Calculated properties

* SnPbSeTe [P4/mmm, no. 123], +1% uniaxial strain along [110]: DFT (PBEsol) cell length a 4.427 angstrom, c 6.196 angstrom, density 7.280 g/cc, average nearest-neighbor distance ⟨d_NN⟩ 3.098 angstrom, minimum first-shell coordination distance d_min of Pb 3.098 angstrom, first-shell Pb bond distance (max.) 3.147 angstrom
* CdHgTe2 [P3m1]: DFT (PBEsol) cell length a 4.596 angstrom, c 7.533 angstrom, density 6.846 g/cc, average nearest-neighbor distance ⟨d_NN⟩ 2.816 angstrom
* InGaAl2P4 [Pm]: DFT (r2SCAN) cell length a 6.463 angstrom, lattice constant b 3.924 angstrom, c 13.63 angstrom, density 3.481 g/cc, average nearest-neighbor distance ⟨d_NN⟩ 2.382 angstrom, interaxial angle β in the conventional cell 90.00 °
* MnSe2O6 [P2_1/c, no. 14], +3% uniaxial strain along [001]: DFT (r2SCAN) cell length a 5.102 angstrom, lattice constant b 6.613 angstrom, c 9.073 angstrom, density 4.059 g/cc, average nearest-neighbor distance ⟨d_NN⟩ 1.744 angstrom, minimum first-shell coordination distance d_min of Se 1.719 angstrom; vs observed: MnSe2O6 (P21/c): a = 5.061, b = 6.66 Å (single crystal, single-crystal X-ray diffraction, on the paper's own axes)
* NiCoFeMn [Pmm2, no. 25]: DFT (PBEsol) cell length a 2.481 angstrom, lattice constant b 3.470 angstrom, c 4.946 angstrom, density 8.907 g/cc, average nearest-neighbor distance ⟨d_NN⟩ 2.452 angstrom
* YAlO3 [R-3]: DFT (PBEsol) cell length a 5.206 angstrom, c 14.30 angstrom, density 4.863 g/cc, average nearest-neighbor distance ⟨d_NN⟩ 1.967 angstrom, minimum first-shell coordination distance d_min of O 1.916 angstrom, first-shell O bond distance (max.) 2.167 angstrom; vs observed: YAlO3 (perovskite, Pnma): density 5.37 g/cm³ (single crystal)
* ZnP4 [P4_12_12, no. 92]: DFT (PBEsol) cell length a 4.965 angstrom, c 14.39 angstrom, density 3.543 g/cc, average nearest-neighbor distance ⟨d_NN⟩ 2.244 angstrom, minimum first-shell coordination distance d_min of Zn 2.496 angstrom, first-shell Zn bond distance (max.) 2.716 angstrom; vs observed: a = 5.015, c = 14.54 Å
* LiMn11O17 [R3m]: PBE+U cell length a 6.041 angstrom, c 37.18 angstrom
* Ta2O5 [Pmm2, no. 25]: DFT (PBE) cell length a 3.866 angstrom, lattice constant b 7.416 angstrom, c 6.231 angstrom, density 8.215 g/cc, average nearest-neighbor distance ⟨d_NN⟩ 1.949 angstrom, minimum first-shell coordination distance d_min of Ta 1.929 angstrom; vs observed: Ta2O5 (orthorhombic): density 8 g/cm³
* TaAlO4 [C2/m, no. 12], -2.4% biaxial strain in the (001) plane: DFT (PBEsol) cell length a 11.87 angstrom, lattice constant b 3.695 angstrom, c 6.545 angstrom, density 6.595 g/cc, average nearest-neighbor distance ⟨d_NN⟩ 1.840 angstrom, minimum first-shell coordination distance d_min of O 1.800 angstrom; vs observed: TaAlO4 (C2/m): a = 12.135, b = 3.776, c = 6.449 Å (database entry for the structure in Z. Anorg. Allg. Chem. 596, on the paper's own axes); unstrained TaAlO4 (alumotantite, Pbcn): density 7.47 g/cm³
* GaIn2AsSb2 [P3m1, no. 156], +1% uniaxial strain along [1-100]: DFT (PBE) cell length a 4.521 angstrom, c 10.99 angstrom, density 5.311 g/cc, average nearest-neighbor distance ⟨d_NN⟩ 2.696 angstrom, minimum first-shell coordination distance d_min of Sb 2.686 angstrom, first-shell Sb bond distance (max.) 2.881 angstrom
* Sn2VS3Se3 [P3m1, no. 156]: PBE+D3(BJ) cell length a 3.615 angstrom, c 17.45 angstrom, density 5.225 g/cc, average nearest-neighbor distance ⟨d_NN⟩ 2.571 angstrom